DFT results

QSGW run on ordered In0.5Al0.5P (P3m1, trigonal), -2.25% uniaxial strain along [0001] finished: theoretical smallest direct gap = 2.682 eV [observed: In0.5Al0.5P (zincblende random alloy, F-43m): smallest direct gap = 2.6 eV (film, low-temperature optical absorption)]
r²SCAN run on KInO2 (Pna21, orthorhombic) (remark: doubtful) finished: mh* (harmonic average over directions) = 1.959 m_e
HSE run on Ti2Cr (Cmcm, orthorhombic), -1.5% biaxial strain in the (001) plane, other dimensions held finished: theoretical VBM–CBM gap = 0.00 eV
HSE03 run on HfTi2N (Cmmm, orthorhombic) finished: wavenumber of the lowest-lying optical phonon at the Brillouin zone centre (negative if imaginary) = 148.0 cm⁻¹